Experiment gives Bi2Se2Te (alloy, R-3m) a band gap of 0.25 eV (ARPES at 10-80 K). Calculations on tetradymite-type Bi2Se2Te with HSE06+D3(BJ) yield a calculated largest Eg near the Fermi energy of 1.139 eV and a calculated HOMO-LUMO energy gap ΔEHL of 1.139 eV.
With TASK, we obtain for Ba5CrN5 [C2/m] a calculated largest Eg near the Fermi energy of 0.711 eV and a calculated HOMO-LUMO energy gap ΔEHL of 0.645 eV.
Calculations on Cd4Zn3SeTe6 [R3m] with DFT (PBEsol) yield a calculated largest Eg near the Fermi energy of 0.497 eV and a calculated HOMO-LUMO energy gap ΔEHL of 0.497 eV.
With hybrid DFT (HSE06), we obtain for the point defect Li(i)[0] in BaAl2S2Se2 [Cccm] (42 atoms per supercell) a calculated largest Eg near the Fermi energy of 3.459 eV, a calculated HOMO-LUMO energy gap ΔEHL of 0.621 eV, a net spin magnetisation per cell of 1 Bohr magnetons and a maximum local spin moment of 0.102 Bohr magnetons.
When undoped GaTe (monoclinic, C2/m) is measured, the band gap is 1.7 eV. With r2SCAN+D3(BJ), we obtain for the point defect Hg(Ga) (site 1 of 3) in m-gallium telluride (substitution level 1/18) a calculated largest Eg near the Fermi energy of 1.102 eV and a calculated HOMO-LUMO energy gap ΔEHL of 0.000 eV.
In the lab, ZnSnP2 (chalcopyrite, I-42d) shows a band gap of 1.45 eV (300 K, direct, undoped). With hybrid DFT (HSE06), we obtain for the point defect Si(P) in chalcopyrite zinc tin phosphide [I-42d] (substitution level 1/16) (remark: doubtful: the moment doesn't fit the electron count, so bands are partly filled on this k-mesh) a calculated largest Eg near the Fermi energy of 1.028 eV, a calculated HOMO-LUMO energy gap ΔEHL of 0.000 eV, a net spin magnetisation per cell of 0.750 Bohr magnetons and a maximum local spin moment of 0.130 Bohr magnetons.
With r2SCAN0, we obtain for sodalite-type tetracalcium trialuminate a calculated largest Eg near the Fermi energy of 6.517 eV and a calculated HOMO-LUMO energy gap ΔEHL of 6.517 eV.
Calculations on ordered Mg1.5Zn0.5GeO4 [R-3m] with hybrid DFT (HSE06) yield a calculated largest Eg near the Fermi energy of 4.385 eV and a calculated HOMO-LUMO energy gap ΔEHL of 4.385 eV.
Calculations on the point defect O(i)[0] in Ba2HgPSb [P-1] (30 atoms per supercell) with M05 yield a calculated largest Eg near the Fermi energy of 1.696 eV and a calculated HOMO-LUMO energy gap ΔEHL of 1.696 eV.
As measured, undoped Sc2O3 (Ia-3) has a band gap of 6.0 eV (approximate). With DFT (PBEsol), we obtain for the point defect Si(O) in cubic scandium oxide [Ia-3] (substitution level 1/24) a calculated largest Eg near the Fermi energy of 1.927 eV and a calculated HOMO-LUMO energy gap ΔEHL of 1.399 eV.
Calculations on a neutral Si-on-Al antisite in a sheet of AlPSiS (48-atom cell) with HSE12s yield a calculated largest Eg near the Fermi energy of 2.239 eV and a maximum local spin moment of 0.032 Bohr magnetons.
With hybrid DFT (HSE06), we obtain for Cl substituting for S in HgZn3S4 [P-43m] (25% Cl) a calculated largest Eg near the Fermi energy of 1.357 eV and a calculated HOMO-LUMO energy gap ΔEHL of 0.000 eV.
Calculations on BaCu3O4 [Cmmm] with hybrid DFT (HSE06) (remark: doubtful) yield a calculated largest Eg near the Fermi energy of 2.629 eV, a calculated HOMO-LUMO energy gap ΔEHL of 2.629 eV and a maximum local spin moment of 0.647 Bohr magnetons.
With hybrid DFT (HSE06), we obtain for O substituting for Cl (4-fold site) in Rb2AgBiCl6 [I4/m] (1 in 18) (remark: doubtful) a calculated largest Eg near the Fermi energy of 2.530 eV.
When NiMoO4 (P2/c) is measured, the band gap is 1.7 eV (polycrystal, 295 K, optical reflectance edge). When NiMoO4 (C2/m) is measured, the ordered moment is 1.62 μB (for Ni, 1.5 K, neutron powder diffraction). Calculations on wolframite-type nickel molybdate with B3LYP (remark: not the ground state) yield a calculated largest Eg near the Fermi energy of 3.304 eV, a calculated HOMO-LUMO energy gap ΔEHL of 3.304 eV and a maximum local spin moment of 1.721 Bohr magnetons.
Experimentally, Ga2Te5 (I4/m) has a smallest direct gap of 1.36 eV (film, optical absorption corrected for scattering). Calculations on Pb substituting for Ga in Ga2Te5 [I4/m] (1 in 16) with r2SCAN+rVV10 yield a calculated largest Eg near the Fermi energy of 0.491 eV and a calculated HOMO-LUMO energy gap ΔEHL of 0.053 eV.
As measured, In0.2Al0.8N (alloy, P63mc) has a band gap of 4.24 eV (film, along c, 300 K, spectroscopic ellipsometry). Calculations on the point defect O(N) (next to 3 Al and 1 In) in ordered In0.2Al0.8N [I-4] (substitution level 1/20) with hybrid DFT (HSE06) yield a calculated largest Eg near the Fermi energy of 3.540 eV and a calculated HOMO-LUMO energy gap ΔEHL of 0.000 eV.
Measurements on GaAl2N3 (alloy, P63mc) find a band gap of 4.87 eV (film, optical transmittance and reflectance). Calculations on the point defect V(N)[0] (next to 4 Al) in GaAl2N3 [I-4m2] (54 atoms per supercell) with hybrid DFT (HSE06) yield a calculated largest Eg near the Fermi energy of 2.957 eV, a calculated HOMO-LUMO energy gap ΔEHL of 0.000 eV, a net spin magnetisation per cell of 1 Bohr magnetons and a maximum local spin moment of 0.028 Bohr magnetons.
With hybrid DFT (HSE06), we obtain for the point defect Zn(i)[0] in ordered Cd0.125Zn0.875S0.75Te0.25 [P3m1] (48 atoms per supercell) a calculated largest Eg near the Fermi energy of 0.901 eV and a calculated HOMO-LUMO energy gap ΔEHL of 0.901 eV.
With SCAN0, we obtain for the point defect Te(Se) in MgCd2SSe2 [Cmc21] (substitution level 1/12) a calculated largest Eg near the Fermi energy of 3.315 eV and a calculated HOMO-LUMO energy gap ΔEHL of 3.315 eV.
As measured, undoped As2SSe2 (amorphous) has an optical gap of 1.62 eV (298 K, glass; edge at 15% transmission, 0.178 cm thick (absorption about 8 cm-1), optical transmission). With evGW0@PBEsol, we obtain for the point defect Te(Se) (3-fold site) in As2SSe2 [C2/m] (substitution level 1/12) a calculated largest Eg near the Fermi energy of 0.895 eV and a calculated HOMO-LUMO energy gap ΔEHL of 0.895 eV.
With hybrid DFT (HSE06), we obtain for the point defect V(F)[0] (site 2 of 2) in CsRb2BiF6 [R3] (40 atoms per supercell) a calculated largest Eg near the Fermi energy of 3.250 eV, a calculated HOMO-LUMO energy gap ΔEHL of 1.701 eV, a net spin magnetisation per cell of 1 Bohr magnetons and a maximum local spin moment of 0.172 Bohr magnetons.
Experimentally, undoped LaAlO3 (perovskite, R-3c) has a band gap of 5.6 eV. Calculations on the point defect Pb(Al) in rhombohedral lanthanum aluminate [R-3c] (doped with 25% lead) with N12 yield a calculated largest Eg near the Fermi energy of 1.432 eV and a calculated HOMO-LUMO energy gap ΔEHL of 0.000 eV.
With DD-RSH-CAM, we obtain for the point defect V(As)[0] (next to 2 Al and 2 In) in ordered In0.25Al0.75P0.5As0.5 [Amm2] (32 atoms per supercell) (remark: doubtful: the moment doesn't fit the electron count, so bands are partly filled on this k-mesh) a calculated largest Eg near the Fermi energy of 1.103 eV, a calculated HOMO-LUMO energy gap ΔEHL of 0.000 eV, a net spin magnetisation per cell of 0.749 Bohr magnetons and a maximum local spin moment of 0.071 Bohr magnetons.
With hybrid DFT (HSE06), we obtain for BaSrPtO3 [C2/m] a calculated largest Eg near the Fermi energy of 2.118 eV and a calculated HOMO-LUMO energy gap ΔEHL of 2.118 eV.
Experiment gives undoped CdS (P63mc) a band gap of 2.42 eV. Calculations on the point defect Sb(Cd) in rock-salt cadmium sulfide [Fm-3m] (doped with 12.5% antimony) with hybrid DFT (HSE06) yield a calculated largest Eg near the Fermi energy of 0.434 eV and a calculated HOMO-LUMO energy gap ΔEHL of 0.000 eV.
Calculations on a neutral O vacancy (4-fold site) in CsVS2O8 [P-3] (36-atom cell) with hybrid DFT (HSE06) (remark: doubtful) yield a calculated largest Eg near the Fermi energy of 3.198 eV.
Calculations on monoclinic barium bismuthate [C2/m] with r2SCAN+SOC (remark: doubtful) yield a calculated largest Eg near the Fermi energy of 0.697 eV.
Calculations on Ga7AlAs8 [P3m1] with hybrid DFT (HSE06) yield a calculated largest Eg near the Fermi energy of 1.516 eV and a calculated HOMO-LUMO energy gap ΔEHL of 1.516 eV.
With DD-RSH-CAM, we obtain for a neutral V vacancy in KAg2VO4 [I-42m] (32-atom cell) (remark: doubtful) a calculated largest Eg near the Fermi energy of 0.906 eV.
Calculations on the point defect K(Li) in LiSr2CuO4 [P4/mmm] (substitution level 1/4) with hybrid DFT (HSE06) (remark: doubtful) yield a calculated largest Eg near the Fermi energy of 1.735 eV.
Calculations on the point defect V(Te)[0] (next to 2 Cd and 2 Hg) in ordered Cd0.25Hg0.5Zn0.25Te [P-4m2] (32 atoms per supercell) with HSE03 yield a calculated largest Eg near the Fermi energy of 0.929 eV and a calculated HOMO-LUMO energy gap ΔEHL of 0.929 eV.